| formula | symmetry | system | functional | computed direct band gap [eV] | measured |
|---|---|---|---|---|---|
| SnO | - | sheet, +1.6% biaxial strain in its plane | WC | 2.906 | - |
| Hf3Si3N8 | Pm | - | HSE06@PBE | 3.550 | - |
| high quartz (SiO2) | - | - | mBJ | 8.419 | SiO2 (P42/mnm): optical gap = 8.75 eV (single crystal, 290 K, optical absorption threshold) |
| cubic LaAlO3 | Pm-3m | under biaxial strain of -0.8% in the (001) plane | HSE06@PBE | 5.250 | unstrained LaAlO3 (R-3c): band gap = 5.6 eV (single crystal, optical measurement) |
| AlN | F-43m | - | HSE03 | 5.076 | AlN (F-43m): smallest direct gap = 5.93 eV (film, spectroscopic ellipsometry) |
| ordered Sn0.5Ge2.5N4 | R-3m | - | r2SCAN | 1.764 | - |
| ordered W0.5Mo0.5O3 | P4mm | under biaxial strain of +1.5% in the (001) plane | PBE | 0.172 | - |
| Li2SnMoO6 | R-3 | - | HSE06 | 4.076 | - |